Benchmark for PuC10O2N2H10Cl4 (P-1)

Volume. Calculations give 12.46 Å³/atom with r2SCAN+rVV10. Experiment gives 12.79 Å³/atom (100 K, diffraction).